Within MS0, LuOH [R-3m, #166] is found to have a mean atomic volume of 11.6 Å3/atom.

Within r2SCAN, Sn2CN4 [Aea2] is found to have a lattice parameter a of 6.243 Å, a lattice parameter b of 15.13 Å, a c of 5.639 Å, a theoretical density of 3.810 g/cm³ and an average nearest-neighbor distance of 1.673 Å.

Within HISS, L21 TiCu2Al ((001) biaxial strain, ε = -0.8%) (remark: without LO-TO splitting) is found to have a highest optical phonon frequency at Γ of 306 cm-1.

Within LDA, CuGeBiTe [R3m, #160] is found to have a ΔEf of 0.08 eV atom⁻¹.

NaIBr2 [P63/mmc, #194] was studied in MACE-MPA-0 (machine-learned potential) (remark: without LO-TO splitting), where its highest optical phonon frequency at Γ equals 215 cm-1.

Within PBEsol, Zr6Zn4InSn [I4/mmm, #139] is found to have a longitudinal sound speed in the polycrystalline material of 4.794 km/s, a polycrystalline transverse sound velocity of 2.540 km/s and an elastic-constant Debye temperature TD of 317.1 K.

Experiment gives BaAl2O4 (P63) an optical gap of 6.5 eV (roughly, at 10 K, by ultraviolet excitation spectroscopy, on a powder). Within HSE06, high-temperature hexagonal BaAl2O4 ([1-100] axis strained uniaxially by -0.75%) is found to have a calculated lowest direct band-gap energy E_dir of 5.780 eV, an E_strain of 0.306 meV per atom and an axial stress under uniaxial loading (tensile positive) of -0.877 GPa.

GaZn2SbSO5 [P1, #1] was studied in PBE0, where its calculated lowest direct band-gap energy E_dir equals 2.534 eV.

MgIn2Se4 [I422, #97] was studied in r2SCAN (remark: doubtful), where its orientationally averaged electronic relative permittivity εr,∞ equals 8.088 and its directionally averaged long-wavelength refractive index equals 2.844.

Cd2STe [I41/amd, #141] was studied in PBEsol, where its calculated band-gap energy equals 0.00 eV.

Sc2Hf2O7 [Fd-3m, #227] was studied in r²SCAN+D3(BJ), where its lowest zone-center optical phonon frequency (negative if imaginary) equals -128.5 cm-1, its orientationally averaged electronic relative permittivity εr,∞ equals 4.767, its directionally averaged long-wavelength refractive index equals 2.183 and its extraordinary minus ordinary refractive index equals 0.000.

ReFeB2 [Amm2, #38] (with the lattice vectors of MnFeB2) was studied in r2SCAN, where its total magnetic moment per atom equals 0.48 μ_B/atom.